Compound & Space group & System & Functional & Result & experiment \\
\hline
orthorhombic CoFeLu2C2 & Pmmm & (100) biaxial strain, ε = +1.2% & PBEsol & longest Fe bond length in the first coordination shell 1.823 angstrom; εzz (z normal to the (100) plane) -0.332 % & - \\
orthorhombic ZrPbO3 & Amm2 & - & RPBE & volume 15.4 Å³ per atom & volume 14.36 Å³/atom (diffraction) \\
trigonal W4Ta2CN5 & P3m1 & - & PBE & calculated Eg 0.00 eV & - \\
orthorhombic VTiGe2Si2 & F222 & - & PBEsol & N(E) within ~0.2 eV of EF 0.354 states/eV per atom & - \\